DFT results

[WC] GaAl2As3 (P3m1), on the lattice of GaAl2P3: calculated minimum direct energy gap = 1.734 eV
[HSE06@PBE] HgHfO3 (R-3), at 6 GPa: calculated minimum direct energy gap = 3.312 eV
[r2SCAN] ordered Mg0.25Zn0.75S0.25Se0.75 (P3m1): calculated minimum direct energy gap = 2.219 eV
[HSE06] SrAg2Te2 (C2/c): calculated minimum direct energy gap = 1.819 eV, direction-averaged hole mass mh (harmonic mean) = 0.407 mₑ
[r2SCAN0] CuAgCdGeSe2Te2 (P1), +2% uniaxial strain along [010], other dimensions held: calculated minimum direct energy gap = 1.375 eV
[r2SCAN] chalcopyrite CdGeAs2 (I-42d), -1.5% biaxial strain in the (110) plane: calculated minimum direct energy gap = 0.210 eV; vs experimental value: unstrained CdGeAs2 (I-42d): band gap 0.57 eV
[evGW@r2SCAN] CsBr (cesium bromide) (Pm-3m), on the lattice of TlBr: calculated minimum direct energy gap = 7.687 eV; vs experimental value: unstrained CsBr (CsCl type, Pm-3m): band gap 7.3 eV (mostly low-temperature values)
[evGW0@PBEsol] TlPbCl3 (thallium lead trichloride) (Pnma), on the lattice of TlPbBr3 (remark: doubtful: a control may not isolate what it is meant to, or may not be quite as described): calculated minimum direct energy gap = 4.716 eV
[TPSSh] C10H10O4S2 (P-1): calculated minimum direct energy gap = 3.914 eV
[r2SCAN+D3(BJ)] C2H6N10O2 (P-1), at 3 GPa: calculated minimum direct energy gap = 3.419 eV
[r2SCAN+rVV10] orthorhombic germanium monosulfide (Pnma), +1.8% shear strain between [100] and [010]: calculated minimum direct energy gap = 1.260 eV; vs experimental value: unstrained GeS (Pnma): smallest direct gap 1.6 eV (single crystal, room-temperature absorption)
[r2SCAN+rVV10] ordered GaTe0.5Se0.25S0.25 (R3m): calculated minimum direct energy gap = 0.936 eV
[evGW0@r2SCAN] Rb2CaMgSb2 (P-4m2), -1% uniaxial strain along [001]: calculated minimum direct energy gap = 2.293 eV
[HSE06] MgLa2SiS6 (R-3): calculated minimum direct energy gap = 2.203 eV
[HSE06] AgPS3 (Immm): calculated minimum direct energy gap = 2.455 eV, median of the energy distribution of optical transitions = 8.007 eV
[HSE06+D3(BJ)] SnPt4S10 (C2/m), at 3 GPa: calculated minimum direct energy gap = 1.382 eV
[LDA] BaTi2PbO6 (P4/mmm): calculated minimum direct energy gap = 1.904 eV
[HSE06] post-aragonite calcium carbonate, at 8 GPa: calculated minimum direct energy gap = 6.458 eV
[GW (G₀W₀@HSE06)] NaNCO (Pm): calculated minimum direct energy gap = 8.540 eV, median of the energy distribution of optical transitions = 11.26 eV
[r2SCAN+rVV10] CdHg2S2Se (C2): calculated minimum direct energy gap = 1.214 eV
[LDA] InAlS2Se (Cmc21), -1.5% biaxial strain in the (010) plane: calculated minimum direct energy gap = 1.827 eV
[HSE06+D3(BJ)] ordered ZrS0.5Se1.5 (Pmm2) (remark: doubtful): calculated minimum direct energy gap = 0.381 eV
[B3PW91] Ag2SnSSe2 (Cmc21), +3.38% shear strain between [010] and [100]: calculated minimum direct energy gap = 1.283 eV
[HSE06] BaNiCl6 (R-3m), at 4 GPa: calculated minimum direct energy gap = 0.807 eV, median of the energy distribution of optical transitions = 2.675 eV
[optB88-vdW] CaSe2 (C2/c): calculated minimum direct energy gap = 0.347 eV
[r2SCAN+D3(BJ)] C22H14N2 (P21/c), at 6 GPa: calculated minimum direct energy gap = 2.013 eV
[N12-SX] SnPSe (Pnna), -1% biaxial strain in the (001) plane: calculated minimum direct energy gap = 2.259 eV
[evGW0@PBEsol] alpha-copper gallium oxide, +2.25% shear strain between [1-100] and [0001]: calculated minimum direct energy gap = 3.379 eV; vs experimental value: unstrained CuGaO2 (Pna21): band gap 1.47 eV (powder, diffuse reflectance absorption edge)
[r2SCAN0] CsYCdCl6 (P312): calculated minimum direct energy gap = 6.695 eV
[PBEsol] OII-hafnium oxide, +1.5% biaxial strain in the (001) plane: calculated minimum direct energy gap = 3.299 eV; vs experimental value: unstrained HfO2 (phase not stated): smallest direct gap 5.9 eV
[DD-r2SCANH] C22H18O2 (P-1): calculated minimum direct energy gap = 4.541 eV
[WC] Li2CdSTe (P3m1), +3% biaxial strain in the (0001) plane: calculated minimum direct energy gap = 1.595 eV